When Sr₄Ti₄O₁₁ in Amm2, orthorhombic is calculated with r2SCAN+U, the volume per atom is 13 Å³/atom.
We ran r2SCAN+rVV10 on Cs₂PuAs₂O₆ in C2/m, monoclinic and found that its volume per atom is 20 Å³/atom.
When pseudowollastonite (CaSiO₃) in C2/c, monoclinic is calculated with r²SCAN, the volume per atom is 13 Å³/atom. Experimentally, it has a volume of 13.28 Å³/atom (diffraction).
When Sr₅(PO₄)₃F in P6₃/m, hexagonal is calculated with r²SCAN, the volume per atom is 14 Å³/atom. When it is measured, the volume is 14.05 Å³/atom (diffraction).